First-principles data

Ca2CuSi3 [Imm2] | r²SCAN | volume per atom: 20 Å^3/atom
cubic Cl6 Rb3 Sb1 [Fm-3m, No. 225] | r2SCAN+rVV10 | net spin moment: 0.0 μ_B/atom
Li2Ti6O13 [C2/m] | r2SCAN+rVV10 | theoretical band-gap energy: 3.5 eV [measured: band gap = 3.52 eV (powder)]
tetragonal O2 Si1 [I4/mcm, No. 140] | r2SCAN+D3 | highest zone-centre vibrational wavenumber excluding the longitudinal-optical (LO) shift: 1055 cm^-1 | Raman shift of the most intense peak: 866 cm^-1 | absolute Raman efficiency of the dominant line at wavenumbers greater than 50 cm⁻¹: 96.4 10⁻⁹ per cm and steradian | contribution of the strongest Raman mode to the total peak area above 50 cm⁻¹ (without longitudinal optical modes): 74 % | combined scattering efficiency of all Raman peaks above 50 cm⁻¹ (longitudinal optical phonons omitted): 131.1 10⁻⁹ per cm and steradian [measured: O2 Si1 (rutile (stishovite), P42/mnm): highest zone-centre phonon = 967 cm⁻¹ (Raman scattering)]
o-P2O5 | HSE | theoretical band-gap energy: 7.6 eV [measured: P2O5 (amorphous): optical gap = 8.6 eV (UV absorption edge)]
tetragonal Cu2 Pr1 Si2 [I4/mmm, No. 139] | r²SCAN | G-modulus: 79 GPa | modulus of elasticity in tension: 193 GPa
orthorhombic Cu2 Mg3 Sn3 [Cmmm, No. 65] | r²SCAN | mass per unit volume: 5.55 g/cm^3 | E_coh: 2.90 eV/atom | density of states at the Fermi level: 0.304 per eV per atom
rhombohedral Ba2 Cd1 O6 W1 [R3, No. 146] | HSE | net spin moment: 0.0 μ_B/atom
orthorhombic Al2 As1 Ga1 S3 [Pmm2, No. 25] | r2SCAN+rVV10 | volume per atom: 22 Å^3/atom
cubic Be1 Li1 P1 [F-43m, No. 216] | r2SCAN+rVV10 | theoretical Eg^dir: 3.15 eV
NbOI2 [C2] | r2SCAN+D4 | theoretical band-gap energy: 1.1 eV [measured: NbOI2 (C2): optical gap = 1.74 eV (nanostructure, 100 nm, optical absorption)]
rhombohedral In1 Lu1 O3 [R-3, No. 148] | r2SCAN+rVV10 | volume per atom: 13 Å^3/atom
monoclinic Br2 O5 Sb4 [P21/c, No. 14] | r2SCAN+rVV10 | volume per atom: 21 Å^3/atom [measured: volume = 20.61 Å³/atom (293 K, diffraction)]
monoclinic Cr1 Li1 Se4 Sn1 [P2/m, No. 10] | r2SCAN+rVV10 | formation energy from the elements: -0.8 eV/atom
monoclinic Mg3 O12 Te1 W2 [P2/c, No. 13] | r²SCAN | mass per unit volume: 6.39 g/cm^3 | ΔE vs. competing phases: -8 meV atom⁻¹ | E_coh: 5.56 eV/atom
tetragonal Ca1 Ga2 Zn2 [I4/mmm, No. 139] | GGA-PBEsol | e-ph-limited resistivity at room temperature, minimised over current direction: 9.39 μΩ·cm | ratio of the resistivity along the least conductive direction to that along the most conductive: 1.42 | resistivity of a square wire of width 8 nm at room temperature: 21.0 μΩ·cm
orthorhombic Ga3 Li1 Mg2 [Cmmm, No. 65] | r²SCAN | mass per unit volume: 4.23 g/cm^3 | ΔE vs. competing phases: 43 meV atom⁻¹ | E_coh: 2.45 eV/atom | density of states at the Fermi level: 0.29 per eV per atom
monoclinic GeAs [C2/m] | optB86b-vdW | net spin moment: 0.0 μ_B/atom
triclinic I2 Te2 Th1 [P-1, No. 2] | r²SCAN | electron DOS mass: 2.49 m₀ | minimum directional electron effective mass: 0.75 m₀ | m*e along the heaviest axis: 3.99 m₀ | energy of the next band above the CBM at the same k-point, relative to the CBM: 0.50 eV | hole density-of-states effective mass (r2SCAN): 3.87 m₀ | smallest principal effective mass of holes: 0.86 m₀
cubic Mo1 Ru1 Zr2 [Fm-3m, No. 225] | LDA | net spin moment: 0.0 μ_B/atom
tetragonal F2 K1 O1 Sc1 [P4/mmm, No. 123] | HSE | theoretical Eg^dir: 5.61 eV
triclinic Br1 Cl1 I1 [P-1, No. 2] | rev-vdW-DF2 | mass per unit volume: 3.92 g/cm^3 | ΔE vs. competing phases: 41 meV atom⁻¹
monoclinic Cu2 Se8 Sn3 Tl2 [C2/m, No. 12], temperature: 300 | Boltzmann equation in PET-MAD, on a structure that the potential relaxed and DFT didn't | isotropic average of the lattice thermal conductivity κl at room temperature from MLP-based BTE calculations: 0.62 W/m·K | lattice thermal conductivity along the most conductive direction at room temperature from the Boltzmann transport equation with a machine-learned potential: 0.92 W/m·K | MLIP-BTE phonon thermal conductivity at room temperature, minimised over all directions: 0.21 W/m·K | κph anisotropy ratio (max/min, 300 K, MLFF + BTE): 4.32 | direction-averaged LTC in the isotopically pure limit at room temperature (MLP-based phonon BTE): 0.63 W/m·K | average phonon linewidth-to-frequency ratio at room temperature from the Boltzmann transport equation with a machine-learned interatomic potential: 4.3 %
NaH [F-43m] | r²SCAN | mass per unit volume: 1.14 g/cm^3 | ΔE vs. competing phases: 69 meV atom⁻¹ | E_coh: 1.93 eV/atom [measured: NaH (Fm-3m): cohesive energy = 1.98 eV per atom; NaH (rock salt, Fm-3m): density = 1.36 g/cm³ (X-ray density)]